GGA-PBEsol run on Cs3RbAg2Bi2 (Pm, No. 6), neutral Ag vacancy, 32-atom simulation cell finished: calculated maximum gap around the Fermi energy = 0.494 eV, calculated highest occupied to lowest unoccupied eigenvalue gap = 0.000 eV
HSE run on trirutile-type MgTa2O6, Si substituting for O (site 1 of 2), 1 out of 24 finished: calculated maximum gap around the Fermi energy = 2.465 eV, calculated highest occupied to lowest unoccupied eigenvalue gap = 1.511 eV [lab value: undoped MgTa2O6 (P42/mnm): band gap 4.28 eV (absorption edge in optical transmission)]
HSE run on Sn3Si5C2Ge6 (P1), Al substituting for Sn (next to 1 C), 1 in 6 finished: calculated maximum gap around the Fermi energy = 0.250 eV, calculated highest occupied to lowest unoccupied eigenvalue gap = 0.000 eV
HISS run on MnNiS4, P substituting for S (next to 1 Mn and 2 Ni) in a sheet, 1 out of 24 (remark: doubtful) finished: calculated maximum gap around the Fermi energy = 0.681 eV, calculated highest occupied to lowest unoccupied eigenvalue gap = 0.681 eV